We ran HSE on Ba3 O11 Te4 [P-1] and found that its computed direct band gap is 4.43 eV.
We ran r2SCAN+rVV10 on Al1 Ge7 Ti4 [I-4m2] and found that its elongation of the Wulff shape is 1, its flatness of the equilibrium crystal shape is 1.09, its surface area fraction of the dominant form on the equilibrium crystal shape is 32.6 %, its ⟨γ⟩_Wulff is 1.57 J/m2, its energy of formation for a particle 5 nanometres in size is -0.286 eV atom⁻¹ and its ECS sphericity is 0.95.
We ran r2SCAN0 on Bi1 Mg8 O32 Sc15 [R-3m] and found that its density is 3.92 g/cc and its formation energy with respect to competing phases is 77 meV per atom.
When Be1 Mg1 P4 Sn2(114) surface [I-4] is calculated with r²SCAN (remark: may be polar), the surface energy per unit area is 0.9 J/m2.
We ran RPBE on La1 Pd3 Se4(110) surface [Pm-3n] and found that its E_ad of C using RPBE is 3.23 eV.
When the (10-14) surface of α-NaAlO2 [R-3m] is calculated with r2SCAN+rVV10, the surface energy per unit area is 1.0 J/m2.
We ran r²SCAN on the (10-11) surface of Y3Pd2 [R-3] and found that its surface energy per unit area is 1.0 J/m2.
When GaF3 [R-3c] is calculated with r2SCAN+U, the computed direct band gap is 6.24 eV. As measured, it has a band gap of 9.8 eV.
We ran r²SCAN on interstitial C in Sc6N5 [C2/m] and found that its C binding energy (one added atom) is 1.30 eV, its excess volume of the cell with one added C atom over the pristine cell is 1.9 Å³ and its total magnetic moment of the cell with one extra C atom relative to the pristine cell is 0.00 μB.
When Cd1 Hf2 Rh3 [P4/mmm] is calculated with r²SCAN, the total magnetic moment per atom is 0.0 Bohr magnetons per atom.
We ran r²SCAN on the (112) surface of TaNb [Cmmm] and found that its surface energy per unit area is 2.6 J/m2.
We ran r2SCAN, against HSE06's band edges on a substitutional antimony impurity at the silicon site in ordered Cd0.5Zn0.5SiAs2 [I-4] and found that its position of the defect's donor level below E_CBM is 0.51 eV, its acceptor transition level relative to the valence band maximum is 1.58 eV and its depth ΔE of the deepest defect level from the closer of E_c and E_v is 0.51 eV.
We ran r2SCAN+rVV10 on Bi24NbSb7Te48 [P1] and found that its density is 7.05 g/cc, its formation energy with respect to competing phases is 66 meV per atom and its E_coh per atom is 2.78 eV atom⁻¹.
We ran r²SCAN on a sulfur interstitial in Ta4AlC3 MAX phase and found that its S binding energy (one added atom) is -0.71 eV, its excess volume of the cell with one added S atom over the pristine cell is 14.1 Å³ and its total magnetic moment of the cell with one extra S atom relative to the pristine cell is 0.00 μB.
When Li7 O6 Ta1 [P1] is calculated with HSE, the computed direct band gap is 6.35 eV.
When B1 C18 F15 O2 [P-1] is calculated with r2SCAN+rVV10, the ΔH_f is -0.9 eV atom⁻¹.
We ran r2SCANh on Bi1 Cd2 O6 Sb1 [R3] and found that its computed direct band gap is 3.62 eV, its computed band gap in the presence of spin-orbit coupling is 3.07 eV, its density is 7.91 g/cc and its formation energy with respect to competing phases is 29 meV per atom.
When BiIrO4 [P21/c] is calculated with r²SCAN, the V/N is 13 Å3/atom.
When NiAs-type vanadium phosphide is calculated with GGA-PBEsol, the total magnetic moment per atom is 0.0 Bohr magnetons per atom.
We ran HSE06+D3 on KLiTe [P4/nmm] and found that its total magnetic moment per atom is 0.0 Bohr magnetons per atom.
When C5H3NI2 [Fmm2] is calculated with r2SCAN+rVV10, the ΔH_f is 0.1 eV atom⁻¹.
When Gd3 O6 Y1 [Ia-3] (ion: O, by: vacancy, directions: 3) is calculated with a search for hops corrected in HSE06 (with a learned potential, which alone relaxed some or all structures) (remark: here with no correction for the supercell's size), the HSE06 hybrid-functional 3D percolation barrier for oxygen vacancy hopping is 0.88 eV.
We ran r2SCAN+rVV10 on Ag24 Fe1 P7 Te32 [P1] and found that its density is 6.24 g/cc, its formation energy with respect to competing phases is 108 meV per atom, its E_coh per atom is 2.87 eV atom⁻¹ and its density of states at the Fermi energy is 0.10 per eV per atom.
We ran G0W0 from r2SCAN on O18 Ra2 Ta4 Ti3 [P21/c] (start: r²SCAN) and found that its minimum over k of E_c(k) − E_v(k) in r2SCAN-based G0W0 is 4.95 eV and its energy difference between the lowest direct and fundamental quasiparticle gaps (G₀W₀, r²SCAN starting point) is 0.06 eV.
We ran r²SCAN on O4 Sn2 Ti1 [P42/mbc] and found that its ε_∞ (r2SCAN) is 6.42.
When o-silicon phosphide is calculated with HSE, the computed energy gap is 1.9 eV. Measurements on it find a band gap of 1.71 eV.
We ran a learned potential, on a structure that the potential relaxed and DFT didn't on As1 Tl1 [F-43m] and found that its mean atomic volume of the structure optimised with a machine-learned potential and not with DFT is 29.27 Å3/atom, its E_f (MLIP energy and geometry, not DFT-relaxed) is 0.096 eV atom⁻¹ and its ΔE_MLIP vs. competing phases (MLIP-relaxed, not DFT-relaxed) is 96 meV per atom.
We ran G0W0 from r2SCAN on Zn3Se2S [Cc] and found that its computed smallest vertical QP gap minus fundamental QP gap (G₀W₀ without e–h interaction) is 0.00 eV.
When the (11-23) surface of CdAl4As4S [R3m] is calculated with r²SCAN (remark: may be polar), the surface energy per unit area is 0.9 J/m2.
When a chlorine interstitial in magnesium dimolybdate [P21/c] is calculated with the study of a defect (r2SCAN, against HSE06's band edges), the defect formation energy at mid-gap under the most favorable growth conditions is 2.35 eV and the energy to form the interstitial from its elemental reservoir at a mid-gap Fermi level is 1.15 eV.
When silver plumbite [C2/c] is calculated with r2SCAN+rVV10, the V/N is 17 Å3/atom. In experiments on it, the volume is 17.34 Å³/atom (diffraction).
When SrPbO2 [P21/m] is calculated with r²SCAN, the V/N is 21 Å3/atom.